Computed values

NbNi9Si2 (P4/mmm, No. 123), Sb_Si, substituted fraction x = 1/8 by optB86b-vdW → density of states within about 0.4 eV of the Fermi level 0.564 states/eV per atom
PtCu3(0001) (P6_3/mmc, No. 194), 10.6 Å slab by TM (remark: doubtful: it includes the strain energy of another functional's geometry) → surface energy 1.96 J/m²
Hf6CoIn2 (P-62m, No. 189) by PET-OMat-S (machine-learned potential) → energy of formation -0.22 eV per atom
Ag2HgGeSTe3 (Cm, No. 8), Se_S, substituted fraction x = 1/4 by r2SCAN → computed widest gap near the Fermi level 0.244 eV, computed gap between filled and empty levels 0.244 eV
NiSiP2 (P-4m2, No. 115), Si_P[0], 32-atom supercell, elemental reference states by r²SCAN+rVV10 → defect formation energy 1.12 eV
CsCo2P2(100) (I4/mmm, No. 139), 3.6 Å slab by r2SCAN → density of states within about 0.2 eV of the Fermi level 1.059 states/eV per atom
LuSi2NbO8 (I-4, No. 82), Ge_Si (site 2 of 2), substituted fraction x = 1/8 by r²SCAN+D3(BJ) → computed widest gap near the Fermi level 3.071 eV, computed gap between filled and empty levels 3.071 eV
Ti2IrO5(100) (C2/m, No. 12), 9.6 Å slab by r2SCAN → net moment 0.00 μB per atom
ScHf3N4 (Pm-3m, No. 221) by N12 → volume 11.1 Å³ per atom
AlZrTaO6(100) (P4_2nm, No. 102), 7.0 Å slab by HSE06 → electron affinity 3.93 eV
Co4Ga3Ge(110) (P4/mmm, No. 123), 10.0 Å slab by HSE12 → net moment 0.74 μB per atom
BaIr2BAs(100) (I4mm, No. 107), 11.9 Å slab by r2SCAN → work function 3.65 eV
TeBiCl (Cmc2_1, No. 36) by rVV10 → mean electron mass 0.20 electron masses [experiment: TeBiCl (P63mc): electron mass 0.191 m_e (doped, in the basal plane, Shubnikov-de Haas oscillations)]
MnPd4Pt (C2/m) by BLYP (remark: not the ground state; doubtful: it includes the strain energy of another functional's geometry) → energy of formation -0.14 eV per atom
GaAlNAs(100) (Pmn2_1, No. 31), 6.9 Å slab by HSE06 (remark: doubtful: it includes the strain energy of another functional's geometry) → surface energy 0.65 J/m²
silver dicyanamide (Pnma, No. 62), Mo_Ag, substituted fraction x = 1/8 by r2SCAN → net spin moment of the cell 5 μB